First-principles data

At the r2SCAN+rVV10 level, the thorium rhodium arsenide ThRh$_{2}$As in Pnma shows a volume of 18.3 Å³/atom.

At the DFT-r2SCAN level, the hafnium nickel arsenide HfNi$_{4}$As$_{2}$ in P4$_{2}$/mnm shows a volume of 13.0 Å³/atom.

According to DFT-r2SCAN, strontium sulphate (SrSO$_{4}$) in Cmcm has a volume of 14.5 Å³/atom. As measured, SrSO4 (Pnma) has a volume of 12.83 Å³/atom (diffraction).

According to DFT-r2SCAN, the zirconium aluminum carbide Zr$_{5}$Al$_{2}$C$_{3}$ in R$\bar{3}$m has a volume of 16.6 Å³/atom.

At the r2SCAN+rVV10 level, Cu2Ga2Te3Se in C2 shows a volume of 25.5 Å³/atom.

According to r2SCAN+rVV10, the magnesium tin sulfide MgSnS$_{2}$ in R$\bar{3}$m has a volume of 21.1 Å³/atom.

According to DFT-r2SCAN, Si$_{5}$As$_{6}$O$_{25}$ in P1 has a volume of 13.3 Å³/atom.

According to DFT-r2SCAN, delafossite copper indium oxide in R$\bar{3}$m has a volume of 13.7 Å³/atom. In the lab, CuInO2 (R-3m) shows a volume of 13.60 Å³/atom (diffraction).